First-principles data

* monoclinic Cs2SbOF5 in No. 8: r²SCAN+rVV10 B0 29 GPa
* monoclinic lutetium oxide: r2SCAN B0 171 GPa; vs experiment: Lu2O3 (Ia-3): bulk modulus 161 GPa (powder, sonic resonance)
* tetragonal Mn7SiSb2 in No. 107: r2SCAN B0 75 GPa
* triclinic CoCu16Ca7O32 in No. 1: r²SCAN+U B0 132 GPa
* orthorhombic GaMoTaB3 in No. 63: r2SCAN B0 259 GPa
* monoclinic V2NaO5 in No. 11: PBEsol B0 38 GPa
* rhombohedral Au3Pt4Ni2Na in No. 166: r2SCAN B0 155 GPa
* orthorhombic SnCaSr in No. 62: r²SCAN+rVV10 B0 33 GPa
* NbS2Br2 in C2/m: r2SCAN B0 18 GPa
* Ni3Sn8 in P4/mmm: r2SCAN B0 80 GPa
* triclinic Hg10GeTcTe4S8 in No. 1: r²SCAN+rVV10 B0 34 GPa
* AgPt3F16 in P-1: r2SCAN B0 23 GPa
* tetragonal GaMg2AgTe4 in No. 121: r²SCAN+rVV10 B0 43 GPa
* cubic Ga3CoMo2 in No. 213: LDA B0 219 GPa
* monoclinic ZnCr2Ti2Si7 in No. 15: r2SCAN B0 135 GPa
* cubic TiAl3NiY3O12 in No. 206: r2SCAN B0 178 GPa
* tetragonal OsW8Si18 in No. 139: r2SCAN B0 234 GPa
* hexagonal OsMg2Si in No. 194: r2SCAN B0 112 GPa
* trigonal Bi7Cs3O9Te3 in No. 147: r2SCAN B0 19 GPa
* monoclinic MoScO2 in No. 15: r²SCAN+U B0 141 GPa
* monoclinic Bi3Sb2Te2 in No. 12: r²SCAN+rVV10 B0 39 GPa
* triclinic ordered Nd2YMgO5Br0.25Cl0.75 in No. 1: r²SCAN+rVV10 B0 91 GPa
* tetragonal Pt2Rh3Ni in No. 123: r2SCAN B0 263 GPa
* MgSc2Si2O8 in P21/c: r2SCAN B0 117 GPa